First-principles data

scandium aluminum titanium oxide (ScAl<sub>3</sub>Ti<sub>4</sub>O<sub>12</sub>) in R3, #146
functional: DFT (r2SCAN)
ΔE<sub>f</sub>: -3.2 eV per atom

intermetallic PdBi<sub>2</sub> in Fm-3m, #225
functional: r²SCAN+rVV10
ΔE<sub>f</sub>: -0.2 eV per atom

strontium telluride (SrTe<sub>2</sub>) in Pa-3, #205
functional: DFT (r2SCAN)
ΔE<sub>f</sub>: -1.3 eV per atom

TaCo4Ga3 in R-3m
functional: DFT (r2SCAN)
ΔE<sub>f</sub>: -0.2 eV per atom

lead titanium oxide (Pb<sub>2</sub>TiO<sub>4</sub>) in P4<sub>2</sub>/mbc, #135
functional: r²SCAN+U
ΔE<sub>f</sub>: -2.2 eV per atom

vanadium silicide (VSi<sub>2</sub>) in I4/mmm, #139
functional: DFT (PBEsol)
ΔE<sub>f</sub>: -0.5 eV per atom
experiment: VSi2 (P6422): formation enthalpy -112 kJ/mol (give or take 0.021, by high-temperature calorimetry)

O<sub>2</sub>TeTi<sub>2</sub> in P4<sub>2</sub>/nmc, #137
functional: r²SCAN+U
ΔE<sub>f</sub>: -2.3 eV per atom

SrB4O7 in Pmn21
functional: DFT (r2SCAN)
ΔE<sub>f</sub>: -2.8 eV per atom
experiment: formation enthalpy -3332.6 kJ/mol (orthorhombic, 298 K)

Ca3Al2TiSn2O12 in I41/acd
functional: DFT (r2SCAN)
ΔE<sub>f</sub>: -3.0 eV per atom

H<sub>3</sub>SeZr<sub>2</sub> in P-3m1, #164
functional: DFT (PBEsol)
ΔE<sub>f</sub>: -0.8 eV per atom

AsRh<sub>4</sub>Sc<sub>3</sub>Te<sub>3</sub>Ti in P-42m, #111
functional: r²SCAN+rVV10
ΔE<sub>f</sub>: -1.1 eV per atom

intermetallic Ra<sub>2</sub>Pb in Fm-3m, #225
functional: hybrid DFT (HSE06)
ΔE<sub>f</sub>: -0.5 eV per atom

Sc6CoTe2 in P-62m
functional: DFT (LDA)
ΔE<sub>f</sub>: -0.7 eV per atom

Bi4GeTe7 in P-3m1
functional: DFT (r2SCAN)
ΔE<sub>f</sub>: -0.2 eV per atom
experiment: formation enthalpy -231.7 kJ/mol (298 K, EMF)

indium aluminum telluride (InAlTe<sub>3</sub>) in Cc, #9
functional: r²SCANh
ΔE<sub>f</sub>: -0.5 eV per atom

tetragonal Li₂CuAgH₄ in I4̄2m
functional: hybrid DFT (HSE06)
ΔE<sub>f</sub>: -0.2 eV per atom